Calculated properties

1. cubic sodium (Na) (space group Pm$\bar{3}$n), (001) slab, 10.8 Å thick: DFT (PBE) extent of the slab's atomic coordinates along the surface normal 10.10 Å
2. monoclinic N$_{4}$Ti$_{3}$Zr (010) surface (space group C2/m), 7.6 Å thick: r²SCAN+D3(BJ) theoretical band gap E$_{g}$ 0.0 eV
3. monoclinic C$_{2}$Ge$_{3}$Si$_{7}$ (space group Cm): DFT (PBEsol) heat of formation 0.2 eV atom⁻¹
4. W2MoSi6 (space group Immm), As substituting for Si (next to 1 Mo, 5 Si and 4 W), 1 in 18: AM05 average DOS within approximately ±0.4 eV of the Fermi level 0.169 states/eV per atom
5. MoSeTe (space group P21/m), sheet, 2 layers: PBE+D3(BJ) average DOS within approximately ±0.2 eV of the Fermi level 0.329 states/eV per atom
6. SrAg2Hg (space group Cmcm), (001) surface, 7.5 Å film: DFT (PBE) average DOS within approximately ±0.2 eV of the Fermi level 0.555 states/eV per atom
7. mixed-valence perovskite AuBr$_{3}$Cs (100) surface, 11.9 Å thick: DFT (PBE) theoretical min. direct gap 0.945 eV [lab value: bulk AuBr3Cs (I4/mmm): band gap 1.6 eV (optical measurement)]
8. As$_{2}$Bi$_{2}$Sb$_{2}$Se$_{2}$Te$_{7}$, $\mathrm{Br_{Se}}$ (6-fold site) in a sheet, substituted fraction x = 1/4: DFT (PBE) WF 4.2 eV
9. hexagonal BCV (11$\bar{2}$0) surface (space group P$\bar{6}$m2), 5.5 Å thick: DFT (PBE) average DOS within approximately ±0.2 eV of the Fermi level 0.567 states/eV per atom
10. triclinic Al$_{3}$B$_{2}$InN$_{6}$ (space group P1): PET-OMat-S (machine-learned potential) K$_{0}$ 216 GPa
11. tetradymite (Bi2Te2S) (space group R-3m), sheet, 1 layer: PBE+D3(BJ) electron affinity (EA) 4.4 eV
12. WZ indium arsenide: MACE-MPA-0 (machine-learned potential) V/N 30 Å³ per atom [lab value: InAs (F-43m): volume 27.79 Å³/atom (diffraction)]
13. SnSi (space group Pmma): DFT (PBEsol) (remark: doubtful: it includes the strain energy of another functional's geometry) heat of formation 0.2 eV atom⁻¹
14. orthorhombic GeSi (100) surface (space group Pmma), H-terminated 5.9 Å slab: DFT (PBEsol) theoretical min. direct gap 1.461 eV
15. trigonal AlGaNP (space group P3m1): PET-OMAD-S+D3(BJ) (machine-learned potential) K$_{0}$ 120 GPa
16. monoclinic Cu$_{5}$Ni$_{2}$ (001) surface (space group C2/m), 14.9 Å thick: r²SCAN+rVV10 theoretical band gap E$_{g}$ 0.0 eV
17. CdZn4SSe4 (space group Cm), Ga substituting for Zn (site 1 of 4), 1 in 12: DFT (PBEsol) (remark: doubtful: the moment doesn't fit the electron count, so bands are partly filled on this k-mesh) theoretical largest gap near E$_{F}$ 0.259 eV, theoretical HOMO-LUMO gap 0.000 eV
18. monoclinic BrCdCl (space group Cm): PBEsol+D3(BJ) (remark: doubtful: it includes the strain energy of another functional's geometry) heat of formation -1.1 eV atom⁻¹
19. WNi (space group P4/mmm), (110) surface, 5.6 Å film: DFT (PBE) (remark: doubtful: it includes the strain energy of another functional's geometry) surface energy 2.9 J/m2
20. rhombohedral CNNb$_{2}$ (space group R$\bar{3}$m), $\mathrm{B_{i}}^{0}$, vs. pure elements, 28 atoms/cell: DFT (PBEsol) E$_{f}$ 3.3 eV
21. Zr2NbN3 (space group P-3m1), (10-10) surface, 5.5 Å film: DFT (PBEsol) ⟨d$_{NN}$⟩ 2.075 Å, extent of the slab's atomic coordinates along the surface normal 4.287 Å, smallest interatomic separation 1.949 Å
22. nickeline (nickel arsenide) (space group P6$_{3}$/mmc), (10$\bar{1}$0) slab, 9.5 Å thick: DFT (PBE) ⟨d$_{NN}$⟩ 2.397 Å, extent of the slab's atomic coordinates along the surface normal 8.103 Å, smallest interatomic separation 2.380 Å
23. rhombohedral Hf$_{5}$N$_{7}$Zr$_{2}$ (space group R$\bar{3}$m): PET-OMat-S (machine-learned potential) heat of formation -1.8 eV atom⁻¹
24. gallium selenide (GaSe), atomically thin sheet: PBE+D3(BJ) ionisation energy 5.8 eV
25. rhombohedral Ni$_{3}$Pb$_{2}$S$_{2}$ (space group R$\bar{3}$m): r2SCAN meta-GGA a 5.632 Å, lattice parameter c 13.61 Å [lab value: a = 5.591, c = 13.579 Å (shandite)]
26. trigonal GaInSSe (space group P3m1), atomically thin sheet, 2-layer: PBE+D3(BJ) ⟨d$_{NN}$⟩ 2.509 Å, thickness excluding van der Waals radii 13.15 Å, average layer-to-layer distance 8.005 Å
27. triclinic Al$_{11}$Mn$_{4}$ (space group P$\bar{1}$), $\mathrm{Cr_{Mn}}$ (site 1 of 2), substituted fraction x = 1/8: DFT (PBE) a 5.021 Å, lattice constant b 5.067 Å, lattice parameter c 8.802 Å, mean distance between the dopant and its 10 nearest neighbours 2.632 Å, ΔV$_{atom}$/V$_{atom}$ 0.709 %
28. LiSb (space group P4/mmm), neutral Sb-on-Li antisite, 32-atom cell, Li-rich: PET-OMat-S (machine-learned potential) E$_{f}$ 2.7 eV
29. Ni$_{3}$Pd, film with its surfaces parallel to the (110) planes, ~8 Å slab cut parallel to {111} of the cubic parent structure, with Au occupying the outermost Pd sites: DFT (PBE) average DOS within approximately ±0.2 eV of the Fermi level 1.614 states/eV per atom, spin polarisation near the Fermi level -77.73 %, highest spin magnetic moment among all atomic sites 0.734 Bohr magnetons
30. trigonal Al$_{2}$GaInO$_{6}$ (10$\bar{1}$0) surface (space group P$\bar{3}$m1), 5.4 Å thick: PET-OMAD-S (machine-learned potential) surface energy 1.0 J/m2
31. monoclinic Al$_{2}$As$_{2}$In$_{3}$P$_{3}$ (space group Cm), $\mathrm{O_{i}}^{0}$, 30-atom supercell: HSE06@PBE theoretical largest gap near E$_{F}$ 1.241 eV, theoretical HOMO-LUMO gap 1.241 eV
32. tetragonal GeO$_{8}$SiSn$_{2}$ (space group I$\bar{4}$), $\mathrm{Ge_{Sn}}^{0}$ (4-fold site), 24-atom supercell: DFT (PBEsol) avg. 1NN radial relaxation around the defect (+ outward, − inward) -0.160 Å, maximum atomic displacement in the host lattice 0.228 Å